Simulation summary

At the r²SCAN+U level, Rb2Fe2O5 (space group I2_13, no. 199) shows a calculated direct gap E_g^dir of 1.14 eV.
At the HSE06 level, TlBiPo2 (space group Fd-3m) shows a calculated direct gap E_g^dir of 0.38 eV.
According to HSE06, Y2BiAlO6 (space group Cmc2_1, no. 36) has a calculated direct gap E_g^dir of 4.63 eV.
Measurements on CsSnCl3 (Pm-3m) find an optical gap of 2.83 eV (at room temperature, by diffuse reflectance, on a powder). At the PBE level, CsSnCl3 (space group R-3c, no. 167) shows a calculated direct gap E_g^dir of 3.70 eV.
At the HSE06 level, Cs3Au2Cl (space group Cmcm, no. 63) shows a calculated direct gap E_g^dir of 1.84 eV.
Measurements on Eu2SiO4 (P21/c) find a band gap of 2.5 eV (295 K, optical absorption edge). According to r²SCAN+rVV10, Eu2SiO4 (space group C2/m) has a calculated direct gap E_g^dir of 0.33 eV.
According to HSEsol, Ra2SbBr (space group I4_1/amd, no. 141) has a calculated direct gap E_g^dir of 1.09 eV, a crystallographic density D_x of 6.06 g/cm³ and a signed distance to the hull of all other phases (positive above) of 12 meV per atom.
According to HSEsol, Cs2Pt3Se4 (space group Fmmm, no. 69) has a calculated direct gap E_g^dir of 2.37 eV, a crystallographic density D_x of 7.47 g/cm³ and a signed distance to the hull of all other phases (positive above) of -37 meV per atom.
According to HSE06, PbMgF6 (space group R-3, no. 148) has a calculated direct gap E_g^dir of 5.49 eV.
At the HSE06 level, HgAl2CrF8 (space group Cmmm, no. 65) shows a calculated direct gap E_g^dir of 3.39 eV and a crystallographic density D_x of 4.15 g/cm³.
According to HSE06, Ra3Dy4O9 (space group R32, no. 155) (remark: 4f levels left out) has a calculated direct gap E_g^dir of 4.33 eV.
At the r²SCAN+U+rVV10 level, FeTiI4 (space group P-3m1, no. 164) shows a calculated direct gap E_g^dir of 1.23 eV.
According to HSE06, Ra3Nb2O8 (space group R-3m, no. 166) has a calculated direct gap E_g^dir of 5.95 eV.
According to r²SCAN+D4, C2H5S2Cl9 (space group P1, no. 1) has a calculated direct gap E_g^dir of 3.13 eV.
At the HSE06 level, WSe3Br6 (space group P-1, no. 2) shows a calculated direct gap E_g^dir of 0.33 eV.
At the HSE06 level, PtTe2Cl6 (space group P-1) shows a calculated direct gap E_g^dir of 3.02 eV.
At the r2SCAN level, KWF4 (space group Immm, no. 71) shows a calculated direct gap E_g^dir of 2.15 eV.
According to HSE06, rhombohedral AgBiSe2 (space group R-3m) has a calculated direct gap E_g^dir of 1.40 eV.
At the HSE06 level, KMgInSb2 (space group I-4m2, no. 119) shows a calculated direct gap E_g^dir of 0.63 eV.
According to HSEsol, K2HgGeS4 (space group I-42m) has a calculated direct gap E_g^dir of 3.33 eV, a calculated energy gap including spin-orbit interaction of 3.28 eV, a crystallographic density D_x of 4.13 g/cm³ and a signed distance to the hull of all other phases (positive above) of 11 meV per atom.
At the HSE06 level, CsSrBr3 (space group Cmcm, no. 63) shows a calculated direct gap E_g^dir of 5.77 eV.
According to r2SCAN, Cs3As5O9 (space group P31m, no. 157) has a calculated direct gap E_g^dir of 3.75 eV.
At the r²SCAN+rVV10 level, Nb3Co3Sb4 (space group I-43d, no. 220) shows a calculated direct gap E_g^dir of 0.68 eV.
At the LAK level, SrCa5P4 (space group C2) shows a calculated direct gap E_g^dir of 2.15 eV.